Computed values

Calculations on TiMoNi₄ (F-43m) with DFT (PBEsol) yield a volume of 12.0 Å³/atom. Calculations on Sn₅Si₉ (Imm2) with DFT (PBEsol) yield a volume of 24.6 Å³/atom. With DFT (PBEsol), we obtain for Pb₃C₂Ge (Imm2) a volume of 22.3 Å³/atom. With DFT (LDA), we obtain for copper gallium oxide (R3m) ((10-10) plane strained biaxially by -1.2%) a volume of 11.3 Å³/atom. Experimentally, unstrained CuGaO2 (R-3m) has a volume of 11.32 Å³/atom (diffraction). With DFT (r2SCAN), we obtain for Cs2TeBrF6 (Fm-3m) a volume of 24.7 Å³/atom. Calculations on 2H-silicon carbide (P6₃mc) with PW91 yield a volume of 10.5 Å³/atom. Measurements on it find a volume of 10.34 Å³/atom (diffraction). Calculations on AlB2-type hafnium diboride (P6/mmm) with DFT (r2SCAN) yield a volume of 9.9 Å³/atom. In the lab, HfB2 (P6/mmm) shows a volume of 9.90 Å³/atom (diffraction). With rev-vdW-DF2, we obtain for Si₂SbAsTe₅ (P3m1) a volume of 27.8 Å³/atom. Calculations on GeCuTe₂ (P4/mmm) with PET-OMat-S (machine-learned potential) yield a volume of 23.7 Å³/atom. With revTPSS, we obtain for bcc iron (Im-3m) a volume of 10.9 Å³/atom. In the lab, Fe (Im-3m) shows a volume of 11.76 Å³/atom (298 K, diffraction). With DFT (PBEsol), we obtain for NiFe (Fmmm) ([100] axis strained uniaxially by +2%) a volume of 10.9 Å³/atom. In experiments on unstrained NiFe (P4/mmm), the volume is 11.49 Å³/atom (diffraction). With DFT (PBEsol), we obtain for hexagonal-diamond germanium a volume of 22.8 Å³/atom. When Ge (Fd-3m) is measured, the volume is 22.64 Å³/atom (298 K, diffraction). With PET-OMAD-S (machine-learned potential), we obtain for YCr₆Ge₆ (P6/mmm) ([0001] axis strained uniaxially by -0.5%) a volume of 13.9 Å³/atom. With PBE+D3(BJ), we obtain for InGaSeTe (P-6m2) a volume of 29.4 Å³/atom. Calculations on rock-salt ScAs (Fm-3m) with DFT (PBE) yield a volume of 20.7 Å³/atom. When it is measured, the volume is 20.39 Å³/atom (diffraction). Calculations on wurtzite Si₀.₅Ge₀.₅ ([0001] axis strained uniaxially by -1.2%) with Tersoff (force field) yield a volume of 21.1 Å³/atom. With DFT (PBE), we obtain for MoSiC2 (P63mc) (at 6 GPa) a volume of 11.4 Å³/atom. With DFT (PBE), we obtain for Ca2TiRuO6 (P4/mmm) a volume of 11.8 Å³/atom. With DFT (r2SCAN), we obtain for SrAl₂TiO₆ (I-42m) a volume of 9.9 Å³/atom. With optB88-vdW, we obtain for baddeleyite-type TiO2 (P21/c) a volume of 9.8 Å³/atom. When TiO2 (P21/c) is measured, the volume is 8.68 Å³/atom (diffraction). Calculations on CoZrP₂ (P4/nmm) ([001] axis strained uniaxially by +2%) with MACE-MPA-0 (machine-learned potential) yield a volume of 14.3 Å³/atom. Calculations on Hf₄SSe₆Te (Pm) ((001) plane strained biaxially by -1.2%) with PBE+D3(BJ) yield a volume of 24.0 Å³/atom. With PBE+D3(BJ), we obtain for SnPtSe₄ (P-3m1) ([11-20] axis strained uniaxially by +1%) a volume of 22.5 Å³/atom. With DFT (LDA), we obtain for Zn₂PCl (P3m1) ((0001) plane strained biaxially by -3.6%) a volume of 19.8 Å³/atom.